Q: What does DFT (PBEsol) give for YSc2In2N5 [R-3m, no. 166] ((11-20)-plane biaxial strain: +0.5%)?
A: The theoretical smallest direct gap is 1.714 eV.

Task: estimate the DFT (PBEsol) result for GaAl5PAs5 [Cm, no. 8].
Answer: theoretical smallest direct gap 1.564 eV

Task: estimate the DFT (PBE) result for LuBiAl2O6 [R32, no. 155].
Answer: theoretical smallest direct gap 2.647 eV

Q: What does DFT (PBE) give for Y2ScInN4 [P2/m, no. 10] ((010)-plane biaxial strain: -1%)?
A: The theoretical smallest direct gap is 0.744 eV.

As measured, WMoSe4 (alloy, P63/mmc) at ambient pressure has a smallest direct gap of 1.56 eV (optical absorption at room temperature).
Q: What does DFT-LDA give for WMoSe4 [P-6m2] (at 4.5 GPa)?
A: The theoretical smallest direct gap is 1.389 eV.

Experimentally, InGaZnO4 (R-3m) has a band gap of 3.27 eV (powder, optical gap).
Task: estimate the GW (G0W0@PBE) result for InGaZnO4 [R3m].
Answer: theoretical smallest direct gap 2.827 eV

In the lab, AgI (P63mc) shows a band gap of 2.8 eV.
Q: What does HSE06@PBE give for rock salt AgI?
A: The theoretical smallest direct gap is 3.800 eV.

Task: estimate the HSE06@PBE result for Cd2SeSO8 [Amm2] (+0.8% biaxial strain in the (001) plane).
Answer: theoretical smallest direct gap 4.057 eV

Task: estimate the revTPSS result for NaLiNb2O6 [R3, no. 146].
Answer: theoretical smallest direct gap 3.249 eV

In experiments on CuAlTe2 (I-42d), the band gap is 2.06 eV (approximate).
Task: estimate the PBE+D3(BJ) result for chalcopyrite CuAlTe2.
Answer: theoretical smallest direct gap 1.242 eV

Task: estimate the r2SCAN meta-GGA result for CdHgZnSe3 [P3m1, no. 156] (same cell size and shape as CdHgZnS3).
Answer: theoretical smallest direct gap 0.630 eV

As measured, TlBr (CsCl structure, Pm-3m) has a smallest direct gap of 3.02 eV (4.2 K, X6+ to X6-).
Task: estimate the revPBE result for rock-salt TlBr [Fm-3m].
Answer: theoretical smallest direct gap 2.727 eV